Calculated properties

Compound, Space group, Case, experiment, Method, Result
rock-salt SSr, "Fm-3m, No. 225", -, bulk modulus 58 GPa (powder), "PBEsol, Reuss's bound at 300 K", Reuss bulk modulus at 300 K by PBEsol 51 GPa
Cs2F6LiTl, "Fm-3m, No. 225", -, -, PBEsol, magnetic moment 0.0 μB/atom
AuLaO3, "Pnma, No. 62", temperature: 300, -, r2SCAN, "lattice thermal conductivity in its best direction at 300 K by the Boltzmann equation in r2SCAN 6.66 W/(m K); lattice thermal conductivity in r2SCAN at 300 K in the worst direction 2.06 W/(m K); ratio of the lattice thermal conductivity in r2SCAN at 300 K in the best direction to that in the worst 3.2; mean lattice thermal conductivity with one isotope of each element at 300 K by the Boltzmann equation in r2SCAN 4.43 W/(m K); mean width of the phonons, as a share of their frequency, in r2SCAN at 300 K 2.0 %; share of the lattice thermal conductivity that is tunnelling between modes at 300 K by the Boltzmann equation in r2SCAN 6 %"
LaBeSi, I41md, -, -, r2SCAN, density 4.77 g/cm³; energy above competing phases 41 meV/atom; cohesive energy 4.70 eV/atom; states at Fermi level 0.43 per eV per atom
Ga2HSe2Si, "P-3m1, No. 164", -, -, r2SCAN+rVV10, magnetic moment 0.0 μB/atom
Be2IrPt2Zn, "P4/mmm, No. 123", -, -, PBEsol, formation energy -0.6 eV/atom
Li2PtSb, "F-43m, No. 216", -, -, r2SCAN, ratio of the second-greatest to the greatest of the three principal plasma energies 1
Ba2H2S, "P-3m1, No. 164", -, -, r2SCAN, formation energy -1.3 eV/atom
NaSrBiI2, I4/mmm, -, -, r2SCAN+rVV10, volume 35 Å³/atom
AgAsSi, "R3m, No. 160", -, -, G0W0 with spin-orbit coupling, theoretical band gap 1.3 eV
cubic perovskite AgF3Mg, -, -, -, "r2SCAN with independent particles and HSE06's gap, at long wavelengths", long-wave birefringence by independent particles 0.000; long-wave refractive index by independent particles 1.57
BeReZr, "Pnma, No. 62", "wavelength: 450, thickness: 10", -, PBEsol, chroma C* 3; share of sunlight that a flat surface absorbs 39 %; transmittance of daylight through a film 10 nm thick 14 %; width of the hyperbolic range of photon energy 0.00 eV; contrast of the reflectance between polarisations at 450 nm 10 points
HNiRhTh, "P-6m2, No. 187", -, -, r2SCAN, density 10.81 g/cm³; energy above competing phases 150 meV/atom; cohesive energy 5.07 eV/atom; states at Fermi level 0.64 per eV per atom
BaBeF4, I41/amd, -, -, HSE06, theoretical band gap 9.6 eV
Cs2ZnGeCl6, R3m, -, -, r2SCAN+rVV10, density 3.84 g/cm³; cohesive energy 3.22 eV/atom
Ag2TlY, "Fm-3m, No. 225", -, -, r2SCAN, volume 21 Å³/atom